Simulation summary

r2SCAN run on Co2PdPt5 (I4/mmm), under uniaxial strain of +1.2% in the [001] direction (remark: without LO-TO splitting) finished: highest phonon wavenumber at q = 0 (without LO–TO splitting) = 233 cm^-1
LDA run on Ge2PtSe3S3 (Cm) finished: reciprocal of the direction-averaged inverse hole effective mass = 0.439 m_0
PET-OMAD-S (machine-learned potential) run on CaYSi2 (Amm2) (remark: without LO-TO splitting) finished: highest phonon wavenumber at q = 0 (without LO–TO splitting) = 360 cm^-1
LDA run on L21 MnFe2Ga (Fm-3m) (remark: not the ground state) finished: volume = 11 Å³/atom
PET-OMat-S (machine-learned potential) run on ordered TiRh2Si0.5Ge0.5 (Cmmm), +0.75% biaxial strain parallel to (001) finished: lowest zone-center optical phonon frequency (negative if imaginary) = -35.61 cm^-1
GFN1-xTB (tight binding) run on WSe3 (Im-3) (remark: without LO-TO splitting) finished: highest phonon wavenumber at q = 0 (without LO–TO splitting) = 277 cm^-1
PBEsol run on Al4ZnGa (P4/mmm) finished: lowest zone-center optical phonon frequency (negative if imaginary) = 61.44 cm^-1, phonon resistivity ρ_ph perpendicular to c at T = 300 K = 4.108 μΩ cm, phonon-induced electrical resistivity in the c direction at 300 K = 5.304 μΩ cm, electron-phonon interaction constant lambda = 0.509, electronic MFP λ_e (T = 300 K) = 14.56 nm
PET-MAD-S 1.6 (machine-learned potential) run on ordered Zr0.5Ti0.5O2 (C2), -3% biaxial strain parallel to (001) finished: volume = 13 Å³/atom
PET-MAD-S 1.6 (machine-learned potential) run on Sr2RuGa (R3m), -1.5% biaxial strain parallel to (0001) (remark: without LO-TO splitting) finished: highest phonon wavenumber at q = 0 (without LO–TO splitting) = 255 cm^-1
r2SCAN run on antiperovskite Sr3SnO finished: unit-cell edge length a = 5.146 angstrom, volumetric mass density = 4.844 g/cm³, mean distance to the closest neighbouring atom = 2.786 angstrom, Sr–neighbour distance averaged over the 2 closest atoms = 2.573 angstrom; vs expt.: a = 5.139 Å (cubic antiperovskite, single crystal, literature diffraction value), density 4.78 g/cm³ (perovskite type)
GAM run on CrSn4 (Im-3m) finished: lowest zone-center optical phonon frequency (negative if imaginary) = 20.39 cm^-1
HSE06 run on TiRuAuPt (Pmmm), lattice fixed to that of TiRuIrPt finished: electronic DOS in a window of about ±0.2 eV centered on the Fermi energy = 0.478 states/eV per atom, mean Fermi speed = 4.403 10⁵ m/s
HSE06 run on Hf2AlN3 (Immm) finished: calculated E_gap = 0.0 eV
r2SCAN run on CaLaPd2As2 (P-3m1), under uniaxial strain of +3.6% in the [11-20] direction finished: electronic DOS in a window of about ±0.2 eV centered on the Fermi energy = 0.285 states/eV per atom, uniaxial tensile stress (negative in compression) = 3.780 GPa
TASK run on BeHg2Zn2Se5 (I-4m2), -2.4% uniaxial strain along [100] finished: calculated lowest direct bandgap = 1.383 eV
HSE06 run on ordered CdSe0.8Te0.2 (I4/mmm) finished: formation enthalpy = -0.5 eV per atom